| Formula | Symmetry | Case | measured | Theory | Remark | Result |
|---|---|---|---|---|---|---|
| Rb2TlGaSe6 | Cm | - | - | HISS | - | volume 30 Å³ per atom |
| In2Ga3Sb3As2 | R3m, No. 160 | - | - | DFT-r2SCAN | - | density 5.501 g/cm³; mean distance to the nearest neighbour 2.605 Å; lattice constant a 4.331 Å; lattice constant c 53.18 Å; mean distance from the Sb site to its 4 nearest neighbours 2.692 Å |
| GaAl2As3 | P31m, No. 157 | - | - | DFT-r2SCAN | without LO-TO splitting | highest zone-center phonon 360 cm⁻¹ |
| magnesium iron hexahydride (Mg2FeH6) | Fm-3m, No. 225 | at 10 GPa | Mg2FeH6 (Fm-3m) at ambient pressure: highest zone-centre phonon 1873 cm⁻¹ (Raman and inelastic neutron scattering) | DFT-PBEsol | without LO-TO splitting | highest zone-center phonon 1996 cm⁻¹ |
| W2Mo2Al3Pt | Cmm2, No. 35 | - | - | DFT-HSE06 | doubtful: it includes the strain energy of another functional's geometry | formation energy -0.2 eV per atom |
| Be2TeS | P2/m | - | - | r2SCAN+D3(BJ) | - | formation energy -0.7 eV per atom |
| In4BAs2PSb2 | Cm, No. 8 | - | - | HSEsol | doubtful | electron effective mass 0.05 electron masses |
| Zr3SSe5 | P3m1, No. 156 | - | - | rVV10 | - | lowest optical phonon at the zone centre (negative if imaginary) 21.41 cm⁻¹ |